DFT (r2SCAN) gives HfFe$_{4}$Si$_{2}$ [P4$_{2}$/mnm] (NM calculation) an atomic volume of 12.1 Å^3/atom.

DFT (r2SCAN) gives Y$_{2}$Cu$_{2}$MgS$_{5}$ [Cmcm] an atomic volume of 20.7 Å^3/atom.

r2SCAN+rVV10 predicts that NiS (nickel(II) sulfide) [P-3m1] (NM calculation) has an atomic volume of 16.0 Å^3/atom. Measurements on NiS (R3m) find a volume of 13.96 Å³/atom (diffraction).

DFT (r2SCAN) predicts that BaPdAl$_{2}$O$_{5}$ [C2] has an atomic volume of 14.6 Å^3/atom.